Calculated properties

Formula	Space group	Case	Theory	Result	experimental value
double perovskite Sr2CuTeO6	-	-	HSE	highest zone-centre vibrational wavenumber from HSE06, excluding the LO shift 761 cm⁻¹; HSE06-calculated scattering efficiency S of the strongest Raman band above 50 cm⁻¹ 364.3 10⁻⁹ per cm and steradian; HSE06 Raman efficiency summed over all non-longitudinal modes above 50 cm⁻¹ 591.7 10⁻⁹ per cm and steradian; strongest-peak-to-total Raman area ratio A_peak/A_total (HSE06) 62 %; wavenumber of the most intense Raman band calculated with HSE06 761 cm⁻¹	highest zone-centre phonon 750.6 cm⁻¹ (polycrystal, 295 K, Raman)
Nb2Te2Se	No. 11	-	Eliashberg theory (on r2SCAN's linear response, with PBEsol's spin-orbit correction)	coherence length ξ of the defect-free superconductor from r2SCAN, with any correction for spin-orbit interaction 35 nm; λ × mean-squared phonon energy 163 meV²; logarithmic average phonon frequency ω_log in r2SCAN, including any spin-orbit correction 10.1 meV	-
Ba2Zn3F10	No. 12	-	r²SCAN	E_form -3.25 eV atom⁻¹	-
PrZnSbO	No. 129	temperature: 300	Boltzmann equation in PET-OMat, on a structure that the potential relaxed and DFT didn't	directionally averaged lattice contribution to the thermal conductivity at 300 K (MLFF + BTE) 2.32 W m⁻¹ K⁻¹; largest eigenvalue of the κ_l tensor at 300 K (MLIP + BTE) 3.08 W m⁻¹ K⁻¹; Boltzmann-transport lattice thermal conductivity κ_l along the poorest-conducting direction at 300 K from a machine-learned force field 0.78 W m⁻¹ K⁻¹; highest-to-lowest directional ratio of lattice thermal conductivity κ_l at 300 K obtained by solving the BTE with a machine learning potential (MLP) 3.96; κ_L,avg (300 K, isotopically pure, BTE, MLIP) 2.32 W m⁻¹ K⁻¹; average phonon linewidth-to-frequency ratio at 300 K from the Boltzmann transport equation with a machine-learned interatomic potential 3.66 %	-